Formula	Space group	System	Functional	Theoretical band-gap energy [eV]	measured
(001) δ-TiN surface	-	d_slab = 12.6 Å	WC	0.00	bulk TiN (rock-salt (B1), Fm-3m): band gap = 0 eV (a metal, no gap)
(110) NbNO surface	No. 109	d_slab = 4.2 Å	HSE06@PBE	2.63	NbNO (P21/c): optical gap = 2.1 eV (at an unstated temperature, on a film)
claudetite (As2O3)	No. 14	ultrathin sheet, 2-layer-thick film	HSE06@PBE	5.18	bulk As2O3 (monoclinic, P21/c): band gap = 4.0 eV
GeSiO4	P21/c	(001) surface, 9.4 Å film	PBEsol+D3	2.47	-
Al3InN4	Cm	-	SCAN	2.72	-
(11-20) Al3BAs4 surface	No. 160	d_slab = 7.7 Å	HSE06	1.54	-
β-GaS	No. 194	ultrathin sheet, number of layers: 1	HSE06@PBE	3.33	GaS (hexagonal layered, P63/mmc): optical gap = 3.02 eV (few layers, film, 2 layers, UV-visible absorption spectroscopy)
ordered W0.5Mo0.5Se2	No. 51	ultrathin sheet, 2-layer-thick film	PBE+D3(BJ)	1.12	W0.5Mo0.5Se2 (monolayer, P63/mmc): optical gap = 1.65 eV (monolayer, 12 K, photoluminescence)
(100) Ni2BaP2 surface	No. 139	d_slab = 4.0 Å	vdW-DF-C09	0.00	bulk Ni2BaP2 (122 type, I4/mmm): band gap = 0 eV (a metal, no gap)
Rb2SbBr6	No. 225	-	PBEsol	0.00	-
Zn2MgO3	No. 44	-	HSE06@PBE	3.15	Zn2MgO3 (alloy, P63mc): band gap = 3.99 eV (film, optical transmission)
(010) AlCu3 surface	No. 11	d_slab = 8.1 Å	r2SCAN	0.00	-